{"compound": "Ag16Ga8AlB7Se32", "space_group": "I-4, No. 82", "method": "HSE06", "theoretical energy band gap [eV]": 1.86}
{"compound": "orthorhombic LaYO3", "space_group": "Pnma, No. 62", "method": "PBEsol ΔSCF, scaled to measurement", "estimated lowest 4f→5d absorption energy of Ce³⁺ [eV]": 3.81}
{"compound": "Pr3OsO7", "space_group": "Cmcm, No. 63", "method": "HSE06", "remark": "4f levels left out", "theoretical minimum vertical gap between the valence and conduction bands [eV]": 2.48, "theoretical Eg^SOC [eV]": 2.14}
{"compound": "LuAg16Ga7Al8Se32", "space_group": "I-4, No. 82", "method": "HSEsol", "theoretical Eg^SOC [eV]": 1.79, "crystal density [g cm⁻³]": 5.47, "energy relative to competing phases [meV per atom]": 16}
{"compound": "CaZnGe", "space_group": "P63/mmc", "method": "r2SCAN", "V/N [Å^3/atom]": 21.6}
{"compound": "ErAgTe2", "space_group": "P3m1", "method": "HSE06", "remark": "4f moments left out", "magnetic moment per atom [μ_B/atom]": 0.00}
{"compound": "Ce3GeO8", "space_group": "I-42m, No. 121", "method": "r2SCAN (on a learned potential's structures, which DFT didn't relax again where its forces were small, with any size correction from that potential's own relaxations)", "migration energy Em of Cu_i along the easiest route [eV]": 0.721}
{"compound": "Si2Se", "space_group": "Cmcm", "method": "HSE06+D3", "theoretical minimum vertical gap between the valence and conduction bands [eV]": 0.41, "theoretical Eg^SOC [eV]": 0.40, "crystal density [g cm⁻³]": 3.41, "energy relative to competing phases [meV per atom]": 53}